crystal; symmetry; system; experiment; functional; remark; result
BaMg2Sb2; P-3m1; +1.6% biaxial strain in the (0001) plane; -; PET-OMAD-S+D3(BJ) (machine-learned potential); -; "mean lattice thermal conductivity at 300 K 6.193 W/(m K); lattice thermal conductivity across the c axis at 300 K 6.278 W/(m K); lattice thermal conductivity along the c axis at 300 K 6.023 W/(m K); mean lattice thermal conductivity at 300 K with a single isotope of each element 6.293 W/(m K)"
MgZnSSe; Pmm2; +1.6% biaxial strain in the (010) plane; -; HSE06@PBE; -; calculated smallest direct gap 2.973 eV
intermetallic WMo2Ru; Fm-3m; -; -; PBEsol; -; calculated band gap 0.00 eV
rock-salt PbS; -; at 1 GPa; "PbS (Fm-3m) at ambient pressure: C11 124 GPa (300 K), C44 25 GPa (single crystal), Poisson's ratio 0.27 (295 K, Voigt-Reuss-Hill average of measured elastic constants); PbS (cubic, Fm-3m) at ambient pressure: C12 29.8 GPa; PbS (galena, Fm-3m) at ambient pressure: shear modulus 31.9 GPa (298 K, Voigt-Reuss-Hill average), Young's modulus 83.3 GPa"; PET-OMAD-S (machine-learned potential); -; "shear modulus (Hill average) 25.84 GPa; Young's modulus (Hill average) 67.25 GPa; elastic constant C11 146.7 GPa; elastic constant C12 11.31 GPa; elastic constant C44 11.75 GPa; Poisson's ratio (Hill average) 0.301"
TiSiC2; P-4m2; -3% biaxial strain in the (110) plane; -; PBE; -; "energy relative to the unstrained cell 17.09 meV/atom; mean in-plane stress, positive in tension -8.069 GPa"
Heusler LiPd2Ge; Fm-3m; -2% uniaxial strain along [001]; -; PBEsol; -; "resistivity times mean free path, ρλ (in the basal plane) 7.655 10⁻¹⁶ Ω m²; resistivity times mean free path, ρλ (along c) 8.398 10⁻¹⁶ Ω m²; energy relative to the unstrained cell -0.560 meV/atom; uniaxial stress, positive in tension 0.174 GPa"
hexagonal NiS; -; -; Debye temperature 373 K (calorimetric, low-temperature heat capacity); PBEsol; -; "resistivity times mean free path, ρλ (in the basal plane) 14.10 10⁻¹⁶ Ω m²; resistivity times mean free path, ρλ (along c) 6.639 10⁻¹⁶ Ω m²; Poisson's ratio (Hill average) 0.432; longitudinal speed of sound in a polycrystal 5.679 km/s; transverse speed of sound in a polycrystal 1.962 km/s; elastic Debye temperature 284.4 K"
Mg3ZnF8 (magnesium zinc fluoride); Immm; -; -; PBE+D3(BJ); doubtful: it includes the strain energy of another functional's geometry; energy of mixing from MgF2 and ZnF2 in the P42/mnm structure 4.903 meV/atom
merenskyite (PdTe2); -; +1.6% biaxial strain in the (0001) plane; -; PBEsol; without LO-TO splitting; top optical phonon 178 cm⁻¹
rock-salt MgS; Fm-3m; at 15 GPa; MgS (Fm-3m) at ambient pressure: volume 17.61 Å³/atom (diffraction); PBE; -; volume 15.4 Å³ per atom
NaCl-type ScS; -; at 4 GPa; ScS (Fm-3m) at ambient pressure: volume 17.23 Å³/atom (diffraction); PW91; -; volume 17.1 Å³ per atom
Nb; Im-3m; at 3 GPa; Nb (Im-3m) at ambient pressure: resistivity 15.2 μΩ cm (273 K); r2SCAN; -; resistivity at 300 K 18.3 μΩ cm
MgHgS2 (magnesium mercury sulfide); P-4m2; -; -; PET-MAD-S 1.6+D3(BJ) (machine-learned potential); -; "shear modulus (Hill average) 15.95 GPa; Young's modulus (Hill average) 43.90 GPa; elastic constant C11 87.79 GPa; elastic constant C12 39.81 GPa; elastic constant C13 53.06 GPa; elastic constant C33 64.66 GPa"
Al2AsP; P-4m2; 4 + 4 superlattice; -; PET-OMat-S+D3(BJ) (machine-learned potential); -; "mean lattice thermal conductivity at 300 K 37.21 W/(m K); lattice thermal conductivity across the c axis at 300 K 43.06 W/(m K); lattice thermal conductivity along the c axis at 300 K 25.51 W/(m K); mean lattice thermal conductivity at 300 K with a single isotope of each element 37.21 W/(m K)"
Sc4BiSb3 (scandium bismuth antimonide); Pm-3m; -; -; PET-OMAD-S (machine-learned potential); -; bulk modulus 67 GPa
MgZnSe2 (magnesium zinc selenide); P-4m2; -; -; PBEsol; -; volume 24.2 Å³ per atom
B2AsN; P-4m2; -; -; PBEsol; -; "density 4.855 g/cm³; mean distance to the nearest neighbour 1.772 Å; mean distance from N to its 4 nearest neighbours 1.703 Å; mean distance from As to its 4 nearest neighbours 1.980 Å"
intermetallic CuIr; P4/mmm; -; -; MACE-MPA-0 (machine-learned potential); -; bulk modulus 217 GPa
In; Cmce; -; In (I4/mmm): electron–phonon coupling constant 0.81; r2SCAN; -; "lowest optical phonon at the zone centre (negative if imaginary) 45.58 cm⁻¹; electron-phonon coupling constant λ 0.379; electrons' mean free path at 300 K 14.08 nm"
intermetallic MoCoNiCu; I-4m2; -; -; PBEsol; -; lowest optical phonon at the zone centre (negative if imaginary) 185.8 cm⁻¹
NaInSe2 (sodium indium selenide); R-3m; +3.6% biaxial strain in the (0001) plane; -; PET-MAD-S 1.6+D3(BJ) (machine-learned potential); -; "energy relative to the unstrained cell 19.72 meV/atom; mean in-plane stress, positive in tension 3.571 GPa"
cubic Mg2Si; -; -; volume 21.34 Å³/atom (diffraction); PBEsol; -; volume 21.1 Å³ per atom
SnSiO4; I41/a; -; -; rigid-ion Morse (force field); -; volume 10.1 Å³ per atom
intermetallic TiTaRuAl; P4mm; -; -; PET-MAD-S 1.6 (machine-learned potential); -; "elastic constant C44 77.14 GPa; Poisson's ratio (Hill average) 0.322; longitudinal speed of sound in a polycrystal 4.934 km/s; transverse speed of sound in a polycrystal 2.527 km/s; elastic Debye temperature 336.9 K"